Simulation summary

When MnAlBSnO6 in R3 is calculated with TASK, the largest spin moment on one atom is 4.588 μB.

We ran HSE06 on Sr2CuF8 in C2/m (at the lattice parameters of Ca2CuF8) and found that its largest spin moment on one atom is 0.568 μB.

When TlNiAlF6 in P312 (biaxial ε_∥ = +2.4%, (0001) plane) is calculated with RS-DDH, the largest spin moment on one atom is 1.825 μB.

When TlFeCl6 in R-3 is calculated with B3PW91, the largest spin moment on one atom is 4.028 μB.

When VHfS4 in I-4 ((101)-layered antiferromagnetic order) is calculated with HSE12s, the largest spin moment on one atom is 1.096 μB.

We ran HSE12s on HfTiVSe6 in P3m1 and found that its largest spin moment on one atom is 1.434 μB.

We ran B3PW91 on double perovskite La2FeCoO6 in R-3 (under uniaxial strain of -2.25% in the [0001] direction) and found that its largest spin moment on one atom is 4.067 μB.

We ran optPBE-vdW on Na2RuBr6 in R-3 and found that its largest spin moment on one atom is 1.384 μB.

When C7H7Cl2CuN7 in P-1 (at p = 3 GPa) is calculated with rVV10, the largest spin moment on one atom is 0.512 μB.

We ran PBEsol+SOC on Cs2KTbCl6 in Fm-3m and found that its largest spin moment on one atom is 5.721 μB and its largest orbital moment on one atom, in size is 1.335 μB.

We ran LDA on MnGe3Te4 in R-3m and found that its largest spin moment on one atom is 0.063 μB.

When MnPdSeS3 in Cm (under uniaxial strain of +0.8% in the [010] direction) is calculated with SCAN+rVV10, the largest spin moment on one atom is 3.126 μB, the energy relative to the unstrained cell is 0.406 meV/atom and the uniaxial stress, positive in tension is 0.910 GPa.

When V3GaO8 in Cm (spins ferromagnetic) is calculated with PBEsol, the largest spin moment on one atom is 0.916 μB.

When Mo4GaTe4Se4 in F-43m (-0.75% biaxial strain in the (001) plane) is calculated with HSE06, the largest spin moment on one atom is 0.237 μB.

When Cr3AgSe8 in C2/m ((010)-layered antiferromagnetic order) is calculated with PBEsol, the largest spin moment on one atom is 2.715 μB and the energy relative to the ferromagnetic start is 15.45 meV per Cr atom.

We ran mTASK on Pb3HfTiMnO9 in P3m1 and found that its largest spin moment on one atom is 3.146 μB.

When NaAgBaMnV2O8 in P3m1 is calculated with HSE06, the largest spin moment on one atom is 4.502 μB.

When Li2ReI6 in P-31m is calculated with HSE06 (remark: not the ground state), the largest spin moment on one atom is 2.434 μB.

We ran PBEsol on FePd3 in Pmmn (AFM ↑↓↑↓) and found that its largest spin moment on one atom is 3.215 μB, its energy relative to the parallel start is 158.7 meV per Fe atom and its density of states within about 0.4 eV of the Fermi level is 1.077 states/eV per atom. In experiments on FePd3 (Pm-3m), the ordered moment is 3 μB (for Fe, neutron diffraction).

We ran r2SCAN on FeCuAl in P4/nmm (spins parallel) and found that its largest spin moment on one atom is 2.410 μB.

We ran r2SCAN on LuNi2 Laves phase (at the lattice parameters of PuNi2) and found that its largest spin moment on one atom is 0.000 μB, its Poisson's ratio (Hill average) is 0.314, its longitudinal speed of sound in a polycrystal is 4.175 km/s, its transverse speed of sound in a polycrystal is 2.175 km/s and its elastic Debye temperature is 294.8 K. When unstrained LuNi2 (F-43m) is measured, the Debye temperature is 278 K (polycrystal, calorimetric, Cp/T against T² below 4 K).

When LaMn2SiN in Cmcm (under uniaxial strain of -1.5% in the [100] direction) is calculated with r2SCAN, the largest spin moment on one atom is 3.455 μB, the energy relative to the unstrained cell is 1.815 meV/atom and the uniaxial stress, positive in tension is -2.216 GPa.

When TlNiInF6 in P312 is calculated with HSE06, the largest spin moment on one atom is 1.790 μB.

We ran HSE06 on Cu2CrBr6 in R3 (at the lattice parameters of Cu2CrCl6) and found that its largest spin moment on one atom is 3.018 μB.

We ran r2SCAN on CrPtF6 in P-1 (spins ferromagnetic) and found that its largest spin moment on one atom is 2.730 μB.

When M-GdNbO4 is calculated with r2SCAN, the largest spin moment on one atom is 6.934 μB.

We ran HSE06 on Bi2RuFeO6 in P4/mmm (at p = 10 GPa) and found that its largest spin moment on one atom is 4.144 μB.

When ZrCrSb in Pnma (+1.6% [010] uniaxial strain, lateral dimensions fixed) is calculated with PBEsol+U, the largest spin moment on one atom is 3.869 μB.

We ran LDA on LiMnAs in P4/nmm (biaxial ε_∥ = +0.5%, (100) plane) and found that its largest spin moment on one atom is 3.527 μB. In experiments on unstrained LiMnAs (tetragonal, antiferromagnetic, P4/nmm), the ordered moment is 3.72 μB (for Mn, 1.6 K, neutron powder diffraction).

We ran LDA on Y3CoZn2 in P4/mmm (at 3 GPa) and found that its largest spin moment on one atom is 0.123 μB.

We ran MS1 on PuAl2 in Cmmm and found that its largest spin moment on one atom is 4.852 μB.

We ran HSEsol on CeBiTe in P4/nmm and found that its largest spin moment on one atom is 0.985 μB.